Calculated properties

compound  symmetry  case  functional  result  experimental value
AsOF  P2₁  -1% isotropic strain within the (010) plane  HSE12  calculated band gap 5.36 eV  -
In₅AlP₅Sb  P3m1  -  vdW-DF2  formation energy -0.25 eV per atom  -
Eu₂PBr  R3̄m  ε_[112̄0] = +1%, uniaxial  DFT (PBEsol)  lattice constant c 20.82 Å; density 6.464 g/cm³; mean distance to the nearest neighbour 2.923 Å; shortest distance from Br to its first shell of neighbours 3.114 Å; longest distance from Br to its first shell of neighbours 3.122 Å; mean transverse strain -0.302 %  unstrained Eu2PBr (R-3m): a = 4.385, c = 21.9 Å
MnRuRhGe  F4̄3m  -1% isotropic strain within the (001) plane  DFT-LDA  density of states within about 0.2 eV of the Fermi level 0.579 states/eV per atom; mean Fermi velocity 2.209 10⁵ m/s; spin polarisation near the Fermi level 94.48 %; largest spin moment on one atom 3.131 μB; magnetocrystalline anisotropy (positive for an easy axis) 0.023 meV/atom; magnetocrystalline anisotropy per volume (positive for an easy axis) 0.281 MJ/m³  -
AuCu₂Li  I4̄m2  +1.6% isotropic strain within the (110) plane  HSE06 hybrid DFT  density of states within about 0.2 eV of the Fermi level 0.217 states/eV per atom; mean Fermi velocity 12.01 10⁵ m/s  -
COSe  R3m  in the unit cell of COS  GW (G₀W₀@HSE06)  calculated smallest direct gap 7.792 eV  -
Ta₄VMn₅  P4/mmm  -  optB88-vdW  density of states within about 0.2 eV of the Fermi level 0.297 states/eV per atom  -
ordered ScAs₀.₁₂₅P₀.₃₇₅Sb₀.₅  I4/mmm  -  HSE06 hybrid DFT  density of states within about 0.4 eV of the Fermi level 0.100 states/eV per atom  -